DFT results

| Crystal | Symmetry | lab value | Theory | Result |
|---|---|---|---|---|
| high-temperature clinoenstatite (MgSiO3) | - | MgSiO3 (Pbca): volume 10.43 Å³/atom (diffraction) | PET-OMat-S (machine-learned potential) | mean atomic volume 11 Å^3/atom |
| Li4AlTaO6 | Amm2, #38 | - | PBE0@PBE | calculated direct band gap 6.320 eV |